First-principles data

DFT-PBEsol gives V2HfSi (Fm-3m) (remark: doubtful) a ρ of 8.980 g cm⁻³, an average nearest-neighbor distance of 2.646 Å, a unit-cell edge length a of 6.110 Å and a mean Hf-site bond distance (CN = 8) of 2.646 Å.

DFT-PBEsol gives monoclinic Ag$_{5}$PdSn$_{2}$ (Pm, #6) a ρ of 10.39 g cm⁻³, an average nearest-neighbor distance of 2.858 Å, a unit-cell edge length a of 5.058 Å, a b lattice parameter of 4.703 Å, a c of 5.935 Å and a β angle of the conventional unit cell of 90.11 °.

rev-vdW-DF2 gives hexagonal Ag$_{4}$NCl (P$\bar{6}$m2, #187) a ρ of 7.912 g cm⁻³, an average nearest-neighbor distance of 2.563 Å, a unit-cell edge length a of 4.303 Å, a c of 6.294 Å and a mean first-shell distance at the Ag site of 2.717 Å.

DFT-r2SCAN predicts that tetragonal LiBSiO$_{4}$ (I$\bar{4}$, #82) has a ρ of 2.771 g cm⁻³, an average nearest-neighbor distance of 1.570 Å, a unit-cell edge length a of 4.391 Å, a c of 6.829 Å and a mean Si-site bond distance (CN = 4) of 1.630 Å. As measured, it has a = 4.379, c = 6.778 Å (diffraction).

DFT-PBEsol gives bridgmanite (MgSiO$_{3}$) a ρ of 4.072 g cm⁻³, an average nearest-neighbor distance of 1.839 Å, a unit-cell edge length a of 4.944 Å, a b lattice parameter of 6.917 Å, a c of 4.789 Å and a mean Si-site bond distance (CN = 6) of 1.800 Å. Measurements on it find a density of 4.1 g/cm³ (bridgmanite, GdFeO3-type perovskite) and a = 4.929 Å (single crystal, single-crystal XRD, on the paper's own axes).

DFT-r2SCAN predicts that trigonal Ru$_{3}$SiGe$_{4}$ (P3m1, #156) has a ρ of 7.303 g cm⁻³, an average nearest-neighbor distance of 2.427 Å, a unit-cell edge length a of 3.899 Å, a c of 10.74 Å and a mean Ru-site bond distance (CN = 4) of 2.433 Å.

rev-vdW-DF2 gives hexagonal BSb (P6$_{3}$/mmc, #194) a ρ of 4.744 g cm⁻³, an average nearest-neighbor distance of 2.150 Å, a unit-cell edge length a of 3.724 Å and a mean Sb-site bond distance (CN = 3) of 2.150 Å.

DFT-PBEsol predicts that zinc blende BP (F$\bar{4}$3m, #216) (-1.5% (001) biaxial strain) has a ρ of 3.074 g cm⁻³, an average nearest-neighbor distance of 1.943 Å, a minimum first-shell distance around B of 1.943 Å, a first-shell B bond distance (max.) of 1.943 Å and a strain perpendicular to the (001) plane of 0.699 %. In the lab, unstrained BP (sphalerite, F-43m) shows a density of 2.9 g/cm³ (low-temperature form).

DFT (LDA) gives rhombohedral Sc$_{2}$GaAlO$_{6}$ (R3, #146) a ρ of 4.651 g cm⁻³, an average nearest-neighbor distance of 1.941 Å, a unit-cell edge length a of 5.066 Å, a c of 13.62 Å and a mean Ga-site bond distance (CN = 6) of 2.017 Å.

DFT-PBE gives rhombohedral Al$_{4}$C$_{2}$Ge (R3m, #160) a ρ of 3.325 g cm⁻³, an average nearest-neighbor distance of 2.138 Å, a unit-cell edge length a of 3.230 Å, a c of 33.92 Å and a mean Ge-site bond distance (CN = 4) of 2.885 Å.

DFT-PBEsol gives monoclinic In$_{2}$B$_{4}$N$_{3}$P$_{3}$ (Cm, #8) a ρ of 4.826 g cm⁻³, an average nearest-neighbor distance of 1.774 Å, a unit-cell edge length a of 11.97 Å, a b lattice parameter of 2.876 Å, a c of 8.201 Å and a β angle of the conventional unit cell of 96.33 °.

DFT-PBEsol gives hexagonal SnO$_{2}$ (P6$_{4}$22, #181) a ρ of 3.707 g cm⁻³, an average nearest-neighbor distance of 1.929 Å, a unit-cell edge length a of 5.968 Å, a c of 6.567 Å and a mean Sn-site bond distance (CN = 4) of 1.929 Å. In the lab, SnO2 (cassiterite, P42/mnm) shows a density of 6.95 g/cm³ (single crystal).